Simulation summary

Crystal & Symmetry & System & lab value & Method & Remark & Result \\
\hline
ZnN$_6$ & C2, no. 5 & phosphorus on the zinc site (P$_{\mathrm{Zn}}$), 12.5% P substitution & - & DFT-HSE06 & - & computed widest DOS gap near the Fermi level E$_F$ 1.872 eV; computed E$_{LUMO}$ − E$_{HOMO}$ 1.872 eV; total spin magnetic moment of the cell 1 μB; maximum local spin moment 0.335 μB \\
Na5BrI4 & I4/mmm & Te substituting for I (site 2 of 2), 1 in 12 & - & r2SCAN+D4 & - & computed widest DOS gap near the Fermi level E$_F$ 2.852 eV; computed E$_{LUMO}$ − E$_{HOMO}$ 0.581 eV \\
silicon disulfide & P2$_1$/c, no. 14 & lead on the silicon site (Pb$_{\mathrm{Si}}$), 1-in-12 replacement & - & r2SCAN+rVV10 & - & computed widest DOS gap near the Fermi level E$_F$ 1.867 eV; computed E$_{LUMO}$ − E$_{HOMO}$ 1.867 eV \\
MgSc$_2$SnN$_4$ & Pmm2, no. 25 & titanium on the scandium site (Ti$_{\mathrm{Sc}}$) (site 1 of 2), 1-in-8 replacement & - & DFT-HSE06 & - & computed widest DOS gap near the Fermi level E$_F$ 1.582 eV; computed E$_{LUMO}$ − E$_{HOMO}$ 0.000 eV \\
Pb$_7$S$_3$Se$_2$Te$_2$ & P1, no. 1 & iodine on the selenium site (I$_{\mathrm{Se}}$) (site 2 of 2), 1-in-4 replacement & - & DFT-r2SCAN & - & computed widest DOS gap near the Fermi level E$_F$ 0.816 eV; computed E$_{LUMO}$ − E$_{HOMO}$ 0.000 eV \\
Cu$_2$CdSiSe$_2$Te$_2$ & Fmm2, no. 42 & - & - & DFT-HSE06 & - & computed widest DOS gap near the Fermi level E$_F$ 1.190 eV; computed E$_{LUMO}$ − E$_{HOMO}$ 1.190 eV \\
lithium tetraiodogallate & I$\bar{4}$, no. 82 & - & - & DSH & - & computed widest DOS gap near the Fermi level E$_F$ 5.256 eV; computed E$_{LUMO}$ − E$_{HOMO}$ 5.256 eV \\
CaB4O7 & Pmn21 & Mg substituting for Ca, 1 in 4 & - & DD-PBE0 & - & computed widest DOS gap near the Fermi level E$_F$ 8.748 eV; computed E$_{LUMO}$ − E$_{HOMO}$ 8.748 eV \\
In4S2Se3Te & - & sheet & - & DFT-HSE06 & - & computed widest DOS gap near the Fermi level E$_F$ 0.892 eV; computed E$_{LUMO}$ − E$_{HOMO}$ 0.892 eV \\
β-lithium orthotantalate & C2/c, no. 15 & phosphorus on the oxygen site (P$_{\mathrm{O}}$) (site 4 of 4), 1-in-16 replacement & undoped Li3TaO4 (C2/c): smallest direct gap = 4.85 eV (diffuse reflectance) & DFT-PBEsol & - & computed widest DOS gap near the Fermi level E$_F$ 1.510 eV; computed E$_{LUMO}$ − E$_{HOMO}$ 0.096 eV \\
CdInSbSe & R3m, no. 160 & gallium on the cadmium site (Ga$_{\mathrm{Cd}}$), 1-in-7 replacement & - & DFT-HSE06 & - & computed widest DOS gap near the Fermi level E$_F$ 0.322 eV; computed E$_{LUMO}$ − E$_{HOMO}$ 0.000 eV \\
double perovskite strontium aluminum tantalate & - & - & - & HISS & - & computed widest DOS gap near the Fermi level E$_F$ 6.116 eV; computed E$_{LUMO}$ − E$_{HOMO}$ 6.116 eV \\
chalcopyrite zinc germanium arsenide & - & tellurium on the zinc site (Te$_{\mathrm{Zn}}$), 1-in-8 replacement & undoped ZnGeAs2 (I-42d): band gap = 1.15 eV & HSE12s & - & computed widest DOS gap near the Fermi level E$_F$ 0.617 eV; computed E$_{LUMO}$ − E$_{HOMO}$ 0.617 eV \\
Na$_3$Sr$_3$P$_2$Sb & P31m, no. 157 & silicon on the phosphorus site (Si$_{\mathrm{P}}$), 1-in-6 replacement & - & DFT-r2SCAN & - & computed widest DOS gap near the Fermi level E$_F$ 1.080 eV; computed E$_{LUMO}$ − E$_{HOMO}$ 0.000 eV \\
MgCd3S3Te & Cm & - & - & DFT-r2SCAN & - & computed widest DOS gap near the Fermi level E$_F$ 1.047 eV; computed E$_{LUMO}$ − E$_{HOMO}$ 1.047 eV \\
Ag2O3 & Fdd2 & Pd substituting for Ag, 1 in 12 & - & GW (G0W0@r2SCAN) & - & computed widest DOS gap near the Fermi level E$_F$ 0.678 eV; computed E$_{LUMO}$ − E$_{HOMO}$ 0.678 eV \\
W$_3$MoS$_7$Se & Pm, no. 6 & phosphorus on the sulfur site (P$_{\mathrm{S}}$) (site 6 of 7), 1-in-28 replacement & - & DFT-HSE06 & - & computed widest DOS gap near the Fermi level E$_F$ 0.985 eV; computed E$_{LUMO}$ − E$_{HOMO}$ 0.000 eV \\
SrBi$_2$O$_4$ & C2/m, no. 12 & sulfur on the oxygen site (S$_{\mathrm{O}}$) (site 2 of 4), 12.5% S substitution & - & DFT-HSE06 & - & computed widest DOS gap near the Fermi level E$_F$ 3.230 eV; computed E$_{LUMO}$ − E$_{HOMO}$ 3.230 eV \\
Al$_2$B$_4$N$_5$P & P1, no. 1 & - & - & DFT (LDA) & - & computed widest DOS gap near the Fermi level E$_F$ 1.505 eV; computed E$_{LUMO}$ − E$_{HOMO}$ 1.505 eV \\
Sc$_3$InAl$_3$N$_7$ & Cm, no. 8 & neutral aluminum vacancy (V$_{\mathrm{Al}}$) (site 3 of 3), calculated in a cell of 42 atoms & - & Hartree-Fock & doubtful & computed widest DOS gap near the Fermi level E$_F$ 7.508 eV \\
ordered Sc$_{0.875}$Al$_{0.125}$N & R$\bar{3}$m, no. 166 & - & - & DFT-HSE06 & - & computed widest DOS gap near the Fermi level E$_F$ 1.024 eV; computed E$_{LUMO}$ − E$_{HOMO}$ 1.024 eV \\
InGa2P2As & Pmm2 & Si substituting for As (next to 4 Ga), 1 in 4 & - & DFT-HSE06 & - & computed widest DOS gap near the Fermi level E$_F$ 1.285 eV; computed E$_{LUMO}$ − E$_{HOMO}$ 0.000 eV \\
In$_7$As$_2$Sb$_5$ & P1, no. 1 & - & - & DFT-HSE06 & - & computed widest DOS gap near the Fermi level E$_F$ 0.245 eV; computed E$_{LUMO}$ − E$_{HOMO}$ 0.245 eV \\
SnGe$_2$SiSe$_8$ & P$\bar{4}$, no. 81 & neutral interstitial tin (Sn$_{\mathrm{i}}$), calculated in a cell of 48 atoms & - & DFT-HSE06 & - & computed widest DOS gap near the Fermi level E$_F$ 1.955 eV; computed E$_{LUMO}$ − E$_{HOMO}$ 1.955 eV \\
Rb$_2$ZrBr$_6$ & I4/m, no. 87 & neutral argon in an interstitial position (Ar$_{\mathrm{i}}$), calculated in a cell of 36 atoms & - & DFT-PBEsol & - & computed widest DOS gap near the Fermi level E$_F$ 2.682 eV; computed E$_{LUMO}$ − E$_{HOMO}$ 2.682 eV \\
Pb$_3$Hf$_2$SnO$_9$ & P3m1, no. 156 & sulfur on the oxygen site (S$_{\mathrm{O}}$) (site 2 of 3), 1-in-18 replacement & - & DFT-HSE06 & - & computed widest DOS gap near the Fermi level E$_F$ 2.770 eV; computed E$_{LUMO}$ − E$_{HOMO}$ 2.770 eV \\
Cd$_7$Se$_5$Te$_2$ & I$\bar{4}$m2, no. 119 & neutral cadmium vacancy (V$_{\mathrm{Cd}}$) (site 4 of 4), calculated in a cell of 28 atoms & - & DFT-HSE06 & - & computed widest DOS gap near the Fermi level E$_F$ 1.517 eV; computed E$_{LUMO}$ − E$_{HOMO}$ 1.517 eV \\
Pb$_3$Se$_2$Te & P2/m, no. 10 & neutral selenium vacancy (V$_{\mathrm{Se}}$) (site 3 of 3), calculated in a cell of 24 atoms & - & DFT-HSE06 & - & computed widest DOS gap near the Fermi level E$_F$ 0.549 eV; computed E$_{LUMO}$ − E$_{HOMO}$ 0.000 eV \\
delafossite YCuO$_2$ & R$\bar{3}$m, no. 166 & indium on the copper site (In$_{\mathrm{Cu}}$), 1-in-13 replacement & undoped YCuO2 (phase not stated): optical gap = 3.5 eV & DD-r2SCANH & - & computed widest DOS gap near the Fermi level E$_F$ 2.747 eV; computed E$_{LUMO}$ − E$_{HOMO}$ 2.747 eV \\
stillwellite-type strontium borophosphate & - & neutral oxygen vacancy (V$_{\mathrm{O}}$) (next to 1 B and 1 P), calculated in a cell of 24 atoms & - & HISS & - & computed widest DOS gap near the Fermi level E$_F$ 7.325 eV; computed E$_{LUMO}$ − E$_{HOMO}$ 7.325 eV \\
Hf$_2$TiSiO$_8$ & I$\bar{4}$m2, no. 119 & bismuth on the titanium site (Bi$_{\mathrm{Ti}}$), 1-in-4 replacement & - & AM05 & - & computed widest DOS gap near the Fermi level E$_F$ 2.522 eV; computed E$_{LUMO}$ − E$_{HOMO}$ 0.384 eV \\
CuAlS2 & P-4m2 & Zn substituting for Cu, 1 in 16 & undoped CuAlS2 (chalcopyrite): band gap = 3.5 eV (approximate) & DFT-HSE06 & - & computed widest DOS gap near the Fermi level E$_F$ 2.673 eV; computed E$_{LUMO}$ − E$_{HOMO}$ 0.000 eV \\